formula, symmetry, functional, remark, result, observed
Zn2Fe2O5, #194, r2SCAN+U, -, computed min. direct gap 1.70 eV, -
IrTe6F3, #167, r2SCAN+rVV10, -, enthalpy of formation -0.81 eV atom⁻¹, -
cubic BaCl2, -, "an optimally tuned hybrid (PBE-based, with a spin-orbit correction)", -, min. direct gap minus E_g (optimally tuned hybrid DFT) 0.06 eV, -
CuInP2Se6, P-31c, r2SCAN+rVV10, -, enthalpy of formation -0.29 eV atom⁻¹, -
BaSO4, I41/a, DFT (PBE), -, net magnetic moment μ 0.00 Bohr magnetons per atom, -
GdMoO3, #62, r2SCAN meta-GGA, -, enthalpy of formation -2.76 eV atom⁻¹, -
Ta2Nb5C3Te8, #164, DFT (PBE), -, computed bandgap energy 0.00 eV, -
K2CoVF6, I4/mmm, r2SCAN+rVV10, -, largest atomic magnetic moment 2.44 μ_B; μ_0M_s 0.00 T; E(lowest non-FM order) − E(FM) -56 meV per magnetic atom, -
Pb3O2(SO4), Cmcm, HSE06 hybrid DFT, -, computed min. direct gap 3.90 eV, -
MgNiTc2O6, R3, r2SCAN+U, -, crystal density 5.90 g/cm³; E_hull (compound itself excluded from the hull) 22 meV atom⁻¹, -
Sc8Ni2Ru3Rh3, Pm-3m, r2SCAN meta-GGA, -, largest atomic magnetic moment 0.36 μ_B; μ_0M_s 0.01 T; absolute value of the spin polarization at E_F 7 %; E(lowest non-FM order) − E(FM) 4 meV per magnetic atom, -
CuAl2PN4, #82, r2SCAN meta-GGA, -, crystal density 4.28 g/cm³; E_hull (compound itself excluded from the hull) 16 meV atom⁻¹; E_coh 5.14 eV atom⁻¹, -
La3Al2Ge2, #71, r2SCAN meta-GGA, -, net magnetic moment μ 0.00 Bohr magnetons per atom, -
Zr2PdAu3Zn2, #129, DFT (PBE), -, enthalpy of formation -0.52 eV atom⁻¹, -
CsKGe2Cl6, #225, HSE06 hybrid DFT, -, computed min. direct gap 1.17 eV, -
FeBe3, #156, r2SCAN meta-GGA, -, incompressibility 127 GPa, -
K4Mn5Fe3As8, #21, r2SCAN meta-GGA, -, net magnetic moment μ 0.01 Bohr magnetons per atom, -
CsCu2Br3, #63, r2SCAN meta-GGA, -, net magnetic moment μ 0.00 Bohr magnetons per atom, -
Cs2HgSn, #194, r2SCAN meta-GGA, -, enthalpy of formation -0.25 eV atom⁻¹, -
SrSm2Al2O7, #139, r2SCAN meta-GGA, 4f moments left out, net magnetic moment μ 0.00 Bohr magnetons per atom, -
low-temperature orthorhombic La2NiO4, -, r2SCAN+U, -, largest atomic magnetic moment 1.61 μ_B; μ_0M_s 0.00 T; E(lowest non-FM order) − E(FM) -120 meV per magnetic atom, "ordered moment 1.7 μB (for Ni, roughly, by neutron diffraction)"
RbFeSBr2, #57, r2SCAN+rVV10, -, enthalpy of formation -1.15 eV atom⁻¹, -
CsCuVSe3, Cmc21, r2SCAN meta-GGA, -, volume 26.4 Å^3/atom, -
CsLuHfO4, #11, r2SCAN meta-GGA, -, computed bandgap energy 4.01 eV, -
LuY(BO3)2, #14, DFT (PBE), -, crystal density 5.26 g/cm³; E_coh 7.02 eV atom⁻¹, -
GeOF2, #36, r2SCAN+rVV10, -, incompressibility 62 GPa, -
RaSrHf2O6, #51, r2SCAN meta-GGA, -, high-frequency dielectric constant ε_∞ 4.25; frequency of the lowest Γ-point optical mode -44 cm-1; maximum zone-center phonon frequency with LO-TO splitting 822 cm-1, -
BaY2NiO5, #71, r2SCAN+U+rVV10, -, volume 13.6 Å^3/atom, volume 13.63 Å³/atom (diffraction)
Mn3Cu3Ga2, P-6m2, r2SCAN meta-GGA, -, enthalpy of formation -0.09 eV atom⁻¹, -
(NH4)2BeF4, Pnma, r2SCAN+rVV10, -, volume 7.5 Å^3/atom, volume 7.87 Å³/atom (diffraction)
Sr2AsBr, #166, DFT (PBE), -, crystal density 4.05 g/cm³; E_hull (compound itself excluded from the hull) -53 meV atom⁻¹; E_coh 3.49 eV atom⁻¹, -
Be(OH)2, #217, r2SCAN+rVV10, -, crystal density 1.42 g/cm³; E_coh 4.62 eV atom⁻¹, "Be(OH)2 (P212121): density 1.92 g/cm³ (298 K), cohesive energy 4.4924 eV per atom (single crystal, atomization enthalpy at 298.15 K)"